{"formula": "beta-ditantalum nitride", "case": "[0001] axis strained uniaxially by -1.2%", "xc": "PET-OMat-S (machine-learned potential)", "volume [Å³ per atom]": 13.4}
{"formula": "fluorite-type cobalt disilicide", "sg": "Fm-3m", "case": "under biaxial strain of +1.6% in the (110) plane", "xc": "DFT (r2SCAN)", "volume [Å³ per atom]": 12.7, "measured": "unstrained CoSi2 (Fm-3m): volume = 12.87 Å³/atom (diffraction)"}